First-principles data

1. K6Au2Si3Ge5 (Pm, #6): PET-MAD-S 1.6 (machine-learned potential) volume 30 Å³/atom
2. chalcopyrite AgGaSe2 (I-42d): LDA (remark: doubtful: the gap is so narrow that the bands may be crossed or inverted) calculated band gap 0.1 eV; vs measured: band gap 1.7 eV (optical absorption edge)
3. In2PSb (R3m, #160): GGA-PBEsol lattice constant a 4.384 Å, lattice constant c 43.06 Å
4. TiSnSe4 (Imma), (110) surface, 10.4 Å film: GGA-PBEsol calculated band gap 0.5 eV
5. Cu2ZrWO6 (copper zirconium tungsten oxide) (R-3, #148): GGA-PBEsol shear modulus (Hill average) 50.44 GPa, Young's modulus (Hill average) 140.6 GPa, elastic constant C11 337.7 GPa, elastic constant C12 205.1 GPa, elastic constant C13 171.4 GPa
6. BiAsF10 (P4/m): PBE+D3 volume 15 Å³/atom
7. defect chalcopyrite zinc thiogallate, Pb substitutional on Ga (site 1 of 2), site fraction 1/10: GGA-PBE net spin moment of the cell 1 μB, largest spin moment on one atom 0.125 μB
8. In2Ga2Se3Te (Pm, #6), two-dimensional (2D) nanosheet, 1L: PBE+D3(BJ) (remark: doubtful) ionization energy 5.3 eV